Simulation summary

crystal	space group	system	theory	remark	result	measured
NbW8	I4/mmm	(100) surface, 19.0 Å film	BEEF-vdW	-	density of states within about 0.2 eV of the Fermi level 0.603 states/eV per atom	-
As$_4$Ba$_3$Mg$_2$(010) surface	C2/m	9.1 Å film	HSEsol	-	electron affinity 2.61 eV	-
LuCu2O4	I41/a	-	MACE-MPA-0 (machine-learned potential)	-	volume 10.7 Å³/atom	-
ScTe$_2$	C2/m	titanium at the scandium position (TiSc), 1 in 10	DFT (PBEsol)	-	density of states within about 0.4 eV of the Fermi level 0.347 states/eV per atom	-
WCr2	-	(001) film, about 13 Å thick, with Mo for the outermost Cr	MS1	-	work function 4.00 eV	-
AgCa$_2$InSe$_4$	I$\bar{4}$2m	-	PET-MAD-S 1.6 (machine-learned potential)	-	elastic constant C44 3.90 GPa; highest zone-centre vibration of the computed cell 224.2 cm⁻¹; Poisson's ratio (Hill average) 0.448; longitudinal speed of sound in a polycrystal 3.310 km/s; transverse speed of sound in a polycrystal 1.017 km/s; elastic Debye temperature 109.1 K	-
TeSe2	C2/m	sheet, 3 layers	MVS	-	ionization energy 5.19 eV	-
potassium octahydrotriborate	Cmcm	-	GW (G0W0@HSE06)	-	calculated widest gap near the Fermi level 8.934 eV; calculated gap between filled and empty levels 8.934 eV	-
B$_2$Nb$_3$Ru$_5$	P4/mbm	neutral ruthenium vacancy (VRu) (4-fold site), 40-atom cell	r2SCAN meta-GGA	-	density of states within about 0.4 eV of the Fermi level 0.286 states/eV per atom	-
BiSe$_3$Si	R$\bar{3}$	aluminum at the silicon position (AlSi), 1 in 6	DFT-LDA	doubtful: it includes the strain energy of another functional's geometry	substitution energy -0.08 eV	-
Pd5Si	Cmcm	neutral Pd vacancy (next to 11 Pd and 1 Si), 36-atom cell	HSEsol	-	density of states within about 0.4 eV of the Fermi level 0.464 states/eV per atom	-
Co$_3$Ir$_3$Rh$_3$Ta$_2$V	P$\bar{1}$	-	r2SCAN meta-GGA	-	bulk modulus 298 GPa	-
CHfNZr(100) surface	I$\bar{4}$m2	11.5 Å film	r2SCAN+SOC	doubtful	density of states within about 0.2 eV of the Fermi level 0.188 states/eV per atom	-
Mo3VS6Se2	P-6m2	-	HSEsol	doubtful: the moment doesn't fit the electron count, so bands are partly filled on this k-mesh	calculated gap between filled and empty levels 0.000 eV; largest spin moment on one atom 0.677 μB	-
Ca$_2$CrO$_7$P	Cm	-	HSE06 hybrid DFT	doubtful	calculated widest gap near the Fermi level 2.328 eV	-
Mg4La2IrCu	Amm2	neutral Mg vacancy (next to 1 Cu, 2 Ir, 5 La and 4 Mg), 24-atom cell, from the pure elements	HSE06 hybrid DFT	doubtful: it includes the strain energy of another functional's geometry	formation energy 1.81 eV	-
O$_5$Pb$_3$Ti	P2$_1$	silver at the lead position (AgPb) (site 2 of 3), 16.7% Ag	DFT-LDA	doubtful	calculated widest gap near the Fermi level 1.066 eV	-
Rb5NaO2Te	P4/mmm	-	r2SCAN meta-GGA	-	calculated widest gap near the Fermi level 0.821 eV; calculated gap between filled and empty levels 0.821 eV	-
aluminum monoxycarbide	P$\bar{4}$m2	neutral carbon vacancy (VC), 32-atom cell	DD-RSH-CAM	doubtful	calculated widest gap near the Fermi level 0.893 eV	-
Br$_3$CsIn(010) surface	P$\bar{1}$	15.0 Å film	HISS	-	calculated smallest direct gap 4.160 eV	-
CsP$_3$Zn$_4$	P4/mmm	potassium at the cesium position (KCs), 1 in 4	HSE06 hybrid DFT	-	calculated widest gap near the Fermi level 0.915 eV; calculated gap between filled and empty levels 0.915 eV	-
Ga$_5$InSb$_6$	P2	phosphorus at the antimony position (PSb) (next to 3 Ga and 1 In), 1 in 12	r2SCAN meta-GGA	-	substitution energy -0.16 eV	-
AgAl$_6$Cu	Fm$\bar{3}$m	neutral aluminum vacancy (VAl), 32-atom cell, from the pure elements	DFT (PBEsol)	doubtful	formation energy 0.42 eV	-
AsI$_6$MnTl	P312	neutral interstitial manganese ($\mathrm{Mn_{i}}$), 27-atom cell, from the pure elements	MACE-MPA-0 (machine-learned potential)	-	formation energy 0.07 eV	-
AlBBaF$_2$O$_3$	P6$_3$/m	neutral fluorine vacancy (VF), 48-atom cell, from the pure elements	SevenNet-0 (machine-learned potential)	-	formation energy 4.69 eV	-
CuMo$_{15}$N$_{16}$	P3m1	-	PBEsol+DMFT	-	largest lasting moment of a d shell in the paramagnet 0.177 μB; largest instantaneous moment of a d shell 1.678 μB	-
Al$_2$CuRh	Fm$\bar{3}$m	neutral aluminum vacancy (VAl), 32-atom cell, from the pure elements	HSE06 hybrid DFT	doubtful: it includes the strain energy of another functional's geometry	formation energy 1.90 eV	-
BaPdSn(001) surface	P2$_1$3	7.1 Å film	HSE06 hybrid DFT	-	work function 3.28 eV	-
lithium aluminum selenide	I$\bar{4}$2d	neutral aluminum vacancy (VAl), 32-atom cell	DFT (PBEsol)	-	calculated widest gap near the Fermi level 1.389 eV; calculated gap between filled and empty levels 0.076 eV	undoped LiAlSe2 (Pna21): band gap = 3.6 eV (powder, optical band gap)
cadmium sulphide	P6$_3$mc	-	DFT-LDA	-	calculated widest gap near the Fermi level 0.811 eV; calculated gap between filled and empty levels 0.811 eV	CdS (cubic, F-43m): band gap = 2.41 eV
O$_2$Sc$_4$Sn$_3$Y$_2$(101) surface	I4/mmm	12.8 Å film	r2SCAN+D3(BJ)	-	work function 2.93 eV	-
Ga$_2$SSe	P2/m	two-dimensional structure, 2 layers	r2SCAN+D4	-	calculated smallest direct gap 2.159 eV	-